First-principles data

Q: What does PBEsol give for CoNi5 in C2/m?
A: The magnetization M is 0.8 μB/atom.

Task: estimate the MS-PBEl result for Lu₃Rh₂Pt in No. 123.
Answer: ΔH_f -1.0 eV atom⁻¹

Task: estimate the optB86b-vdW result for Y₂Co₅P₂ in No. 123 (+3% biaxial strain in the (001) plane, other dimensions held).
Answer: magnetization M 0.1 μB/atom

Task: estimate the rVV10 result for C₂₀H₁₆Br₄InS₈Se₈ in No. 2.
Answer: average volume per atom 16 Å³ per atom

Q: What does SOGGA give for Na₂IrF₆ in No. 162?
A: The calculated energy gap is 0.0 eV.

Task: estimate the r2SCAN result for PuNTe in No. 129 (+2% biaxial strain in the (001) plane).
Answer: mean density of states in a window of roughly ±0.2 eV centred on E_F 0.569 states/eV per atom, spin polarization near the Fermi level 34.96 % and largest on-site spin moment 4.052 Bohr magnetons

Q: What does r2SCAN give for Ba₄Mg₃Cu in No. 123?
A: The average volume per atom is 39 Å³ per atom.

Q: What does PBEsol give for Sr2ZrPt3Sb4 in P-4m2 (+2.4% biaxial strain in the (001) plane)?
A: The average volume per atom is 24 Å³ per atom.

Task: estimate the PBEsol result for Ru₇Ga₃ in No. 12.
Answer: incompressibility 258 GPa

Task: estimate the r²SCAN+rVV10 result for CdHgS2 in P21/m.
Answer: average volume per atom 24 Å³ per atom

Task: estimate the HSE06 result for Sc₃Ga₂Al₂N₇ in No. 160.
Answer: calculated energy gap 1.8 eV

Q: What does PBEsol give for Au₂CdGeS₄ in No. 31?
A: The electron band mass is 0.43 m_0.

Q: What does r2SCAN give for KGaOSe in No. 25?
A: The unit-cell parameter a is 3.358 Å, the b lattice parameter is 3.948 Å, the lattice constant c is 6.734 Å, the ρ_calc is 3.790 g/cm^3 and the mean nearest-neighbour distance is 2.221 Å.

Q: What does HSE06 give for Ti₂CoPd₂Si₄ in No. 164?
A: The average volume per atom is 15 Å³ per atom.

Task: estimate the HSE06 result for SnTe in No. 221 (at 4 GPa).
Answer: average volume per atom 26 Å³ per atom
Measurements on SnTe (Fm-3m) at ambient pressure find a volume of 31.11 Å³/atom (diffraction).

Task: estimate the PBEsol result for Ag₂MgGeS₄ in No. 121.
Answer: ρ_calc 4.941 g/cm^3, mean nearest-neighbour distance 2.417 Å, unit-cell parameter a 6.902 Å, lattice constant c 6.221 Å and average distance from the Ag site to its 10 nearest neighbors 3.002 Å